Q: What does r2SCAN meta-GGA give for As2 C3 Ti5 [R-3m, #166]?
A: The elongation of the equilibrium shape is 1.22, the flatness of the equilibrium shape is 1, the share of the equilibrium shape on its main form of face is 53 %, the mean surface energy of the equilibrium shape is 1.609 J/m², the formation energy of a 5 nm particle is -0.841 eV per atom and the sphericity of the equilibrium shape is 0.90.

Q: What does a hydrogen-like model (on r2SCAN+rVV10's band mass) give for a substitutional Cd impurity at the As site in As2 Ge1 Se4 [R-3m, #166] (remark: a hydrogen-like estimate)?
A: The defect's acceptor level, above the valence-band top is 0.00 eV and the defect's deepest level, from the nearer band edge is 0.00 eV.

Task: estimate the r2SCAN meta-GGA result for the (130) surface of TiRuO4 (titanium ruthenium oxide) [Cmmm, #65].
Answer: surface energy 1.19 J/m2

Task: estimate the r2SCAN+U result for the (11-20) surface of CdNiFe4O8 (cadmium nickel iron oxide) [R3m, #160].
Answer: adsorption energy of NH3 on a metal or metalloid ion -1.54 eV

Q: What does r2SCAN meta-GGA give for Zr3TiN4 [Cmmm]?
A: The formation energy is -1.90 eV/atom.

Task: estimate the PET-MAD, on structures that it relaxed and DFT didn't result for the (001) surface of ZrIr2Si2 (zirconium iridium silicide) [I4/mmm, #139] (remark: on (001), with the saddle 0.22 eV below the gas).
Answer: barrier to splitting gaseous H2 by a learned potential, which relaxed the structures 0.00 eV

Task: estimate the r2SCAN meta-GGA result for Ba12Al14O33 (barium aluminum oxide) [I-4, #82].
Answer: calculated band gap 2.31 eV

Task: estimate the r2SCAN+rVV10 result for the Al1 I1 Te1(100) surface [P21/c, #14].
Answer: surface energy 0.11 J/m2

Q: What does r2SCAN+rVV10 give for In1 P1 S4 [I-4, #82]?
A: The volume is 24.0 Å³/atom.
Measurements on it find a volume of 23.87 Å³/atom (diffraction).

Task: estimate the r2SCAN meta-GGA result for LiCu6Al3 [P21/m].
Answer: volume 12.5 Å³/atom

Q: What does TASK give for Na3CuO2 (sodium copper oxide) [P42/mnm, #136]?
A: The calculated excess of the least direct gap over the band gap in TASK is 0.00 eV.

Q: What does r2SCAN meta-GGA give for the (131) surface of VNiB [Cmcm] (no spin)?
A: The work function is 4.29 eV.

Q: What does r2SCAN, against HSE06's band edges give for N at an interstitial site in Ag2 Be1 S4 Si1 [I-4, #82]?
A: The defect's donor level, below the conduction-band bottom is 2.58 eV, the defect's acceptor level, above the valence-band top is 1.87 eV and the defect's deepest level, from the nearer band edge is 1.51 eV.

Task: estimate the r2SCAN+rVV10 result for the (100) surface of SrAgSn3 [I4mm].
Answer: surface energy 0.62 J/m2

Q: What does HSE06 hybrid DFT give for Li2Zr4O9 [P-3c1]?
A: The formation energy is -3.23 eV/atom.

Task: estimate the r2SCAN+rVV10 result for the As1 Ga3 Se2 Te1(010) surface [Cm, #8].
Answer: surface energy 0.55 J/m2

Task: estimate the r2SCAN meta-GGA result for B2 ScAl.
Answer: volume 19.1 Å³/atom

Task: estimate the r2SCAN+rVV10 result for Se4 Si1 Sr2 [P21/c, #14].
Answer: magnetic moment 0.00 μB/atom

Task: estimate the B3LYP result for ordered SiSe0.0625S1.9375 [C2, #5].
Answer: calculated band gap 4.63 eV

Task: estimate the r2SCAN meta-GGA result for Ti8Mo2Ir intermetallic [C2/m, #12].
Answer: magnetic moment 0.00 μB/atom

Task: estimate the r2SCAN meta-GGA result for Li3Ir2Al3 intermetallic [R3m, #160].
Answer: volume 13.4 Å³/atom

Task: estimate the r2SCAN meta-GGA result for La5In2Bi2 intermetallic [Cmce, #64].
Answer: magnetic moment 0.11 μB/atom

Task: estimate the r2SCAN meta-GGA result for Ba2 O11 P2 Te1 Zn2 [P21/c, #14].
Answer: shear modulus 26 GPa and Young's modulus 67 GPa

Q: What does RPA, on RPBE's structures give for the (100) surface of Ta4In intermetallic [C2/m, #12] (sites: 1)?
A: The adsorption energy of H in the RPA is -1.01 eV.